{"formula": "ordered Bi₂Te₂Se₀.₅S₀.₅", "sg": "P2/m, no. 10", "case": "uniaxial strain ε = -0.75% along [010]", "xc": "HSE06+D3", "lattice parameter along the a axis [Å]": 7.398, "cell parameter along the b axis [Å]": 4.230, "c-axis length [Å]": 10.52, "D_calc [g/cm3]": 7.566, "mean NN distance [Å]": 3.017, "shortest bond length from Bi to its first coordination sphere [Å]": 3.005}
{"formula": "potassium manganese chloride", "sg": "Pm3̄m, no. 221", "case": "(111) biaxial strain, ε = -3%", "xc": "HISS", "electron effective mass [m_0]": 0.36}
{"formula": "silicon-III", "xc": "r²SCAN", "lattice parameter along the a axis [Å]": 6.648, "D_calc [g/cm3]": 2.540, "mean NN distance [Å]": 2.319, "shortest bond length from Si to its first coordination sphere [Å]": 2.319, "d_max from Si to its first coordination shell [Å]": 2.394, "experimental value": "a = 6.62 Å (Si (III), bcc, metastable at atmospheric pressure, recovered after decompression), density 2.559 g/cm³ (Si-III (gamma), cubic, metastable, after pressure release)"}
{"formula": "C₈H₂₀Cl₄Se₂Sn", "sg": "P2₁/c, no. 14", "xc": "r2SCAN+D3(BJ)", "lattice parameter along the a axis [Å]": 7.030, "cell parameter along the b axis [Å]": 11.46, "c-axis length [Å]": 10.20, "D_calc [g/cm3]": 2.177, "mean NN distance [Å]": 1.333, "lattice angle β of the conventional cell [°]": 97.24, "experimental value": "a = 7.124, b = 11.536, c = 10.243 Å (single crystal, 120 K, single-crystal X-ray diffraction, on the paper's own axes)"}
{"formula": "TaNb₂CN₂", "sg": "P3m1, no. 156", "xc": "PET-OMat-S (machine-learned potential)", "remark": "without LO-TO splitting", "maximum zone-center phonon frequency (no LO-TO splitting) [cm⁻¹]": 666}
{"formula": "aluminum monoselenide", "sg": "Fm3̄m, no. 225", "xc": "GGA-PBEsol", "E_form [eV/atom]": -0.45}
{"formula": "plutonium germanide (PuGe₂)", "sg": "C2/c, no. 15", "xc": "r²SCAN", "net spin moment [Bohr magnetons per atom]": 0.00}
{"formula": "CdGa₂GeAs₄", "sg": "I4̄2m, no. 121", "xc": "GGA-PBEsol", "VRH shear modulus G [GPa]": 34.68, "E_Hill [GPa]": 88.44, "second-order elastic constant C11 [GPa]": 98.34, "second-order elastic constant C12 [GPa]": 49.51, "second-order elastic constant C13 [GPa]": 49.96, "second-order elastic constant C33 [GPa]": 94.02}
{"formula": "silver tin antimonide (AgSnSb)", "sg": "F4̄3m, no. 216", "xc": "GGA-PBEsol", "VRH shear modulus G [GPa]": 12.66, "E_Hill [GPa]": 35.78, "second-order elastic constant C11 [GPa]": 96.56, "second-order elastic constant C12 [GPa]": 53.90, "second-order elastic constant C44 [GPa]": 8.81, "VRH Poisson's ratio": 0.412}
{"formula": "platinum difluoride", "sg": "Pa3̄, no. 205", "xc": "r²SCAN", "E_form [eV/atom]": -0.76}
{"formula": "yttrium silver sulfide (YAgS₂)", "sg": "C2/m, no. 12", "xc": "TASK", "electron effective mass [m_0]": 0.82}
{"formula": "C₁₀H₈Br₂F₂Sb₂Ni", "sg": "P1̄, no. 2", "xc": "HSE", "remark": "doubtful: it includes the strain energy of another functional's geometry", "E_form [eV/atom]": -0.04}
{"formula": "MoPSb", "sg": "Cmc2₁, no. 36", "case": "(100) biaxial strain, ε = -0.8%", "xc": "GGA-PBEsol", "volume [A^3/atom]": 17.3}
{"formula": "iridium aluminum germanide (Ir₄Al₅Ge)", "sg": "Cmmm, no. 65", "xc": "r²SCAN", "E_form [eV/atom]": -0.64}
{"formula": "Si3GeC4", "sg": "P3m1", "xc": "GGA-PBEsol", "calculated VBM–CBM gap [eV]": 1.70}
{"formula": "NbB2", "sg": "R-3m", "xc": "HSE", "remark": "doubtful: it includes the strain energy of another functional's geometry", "E_form [eV/atom]": -0.74, "experimental value": "NbB2 (P6/mmm): formation enthalpy -180 kJ/mol (give or take 0.016, one of five measurements, from −0.60 to −0.85 eV, at 298 K)"}